Computed values

* In4GaN2Sb3 in R3m: PBEsol formation enthalpy 0.25 eV per atom
* ordered MgS0.25Se0.75 in Cm: LDA (remark: doubtful: it includes the strain energy of another functional's geometry) formation enthalpy -1.30 eV per atom
* Al3Ga2NPAs3 in Cm: r2SCAN formation enthalpy -0.52 eV per atom
* TlAgTe in P-6m2: PBEsol formation enthalpy -0.13 eV per atom [measured: TlAgTe (Pnma): formation enthalpy = -63.59 kJ/mol (298 K, EMF)]
* HfMo3Zr2C2N4 in Amm2: HSE06 formation enthalpy -0.70 eV per atom
* BaRhCoP2 in I-4m2: SevenNet-0 (machine-learned potential) formation enthalpy -0.92 eV per atom
* HgZn2Te3 in C2221: PET-OMat-S (machine-learned potential) formation enthalpy -0.36 eV per atom
* Mn2CoIn in F-43m: HSE06 (remark: not the ground state) formation enthalpy 0.04 eV per atom
* Na2LiP in P63/mmc: WC (remark: doubtful: it includes the strain energy of another functional's geometry) formation enthalpy -0.46 eV per atom
* Ag2GeSSe2 in Imm2: HSE06 formation enthalpy -0.24 eV per atom
* ZnS in P42/mnm: PET-OMAD-S (machine-learned potential) formation enthalpy -0.78 eV per atom [measured: ZnS (phase not stated): formation enthalpy = -205.98 kJ/mol (298.15 K)]
* CaSiN2 in Cmce: HSE06 formation enthalpy -1.24 eV per atom
* In4P3Sb in R3m: LDA formation enthalpy -0.15 eV per atom
* CaGa2SiN4 in I-42m: r2SCAN+D3(BJ) formation enthalpy -1.00 eV per atom
* PrYO2 in R-3m: r2SCAN (remark: doubtful: the cell isn't fully relaxed) formation enthalpy -3.17 eV per atom
* TaRh2Al in I4/mmm: r2SCAN formation enthalpy -0.82 eV per atom
* Na2Li2CaP2 in R-3m: r2SCAN formation enthalpy -0.82 eV per atom
* HfIr4Al3 in P4/mmm: PET-OMat-S (machine-learned potential) formation enthalpy -0.96 eV per atom
* Li2ZnSnS2Se2 in C2: HSE06 formation enthalpy -0.97 eV per atom
* Hf3VP4 in P3m1: RPA@r2SCAN (remark: doubtful: it includes the strain energy of another functional's geometry) formation enthalpy -1.16 eV per atom
* thortveitite-type Sc2Ge2O7 in C2/m: PBEsol formation enthalpy -2.60 eV per atom
* ordered Ba0.5Sr0.25Ca0.25 in Cmm2: r2SCAN+SOC formation enthalpy 0.03 eV per atom
* PbSiGe2 in Pmm2: GAM formation enthalpy 0.31 eV per atom
* A15 Ti3Hg: SevenNet-0 (machine-learned potential) formation enthalpy -0.11 eV per atom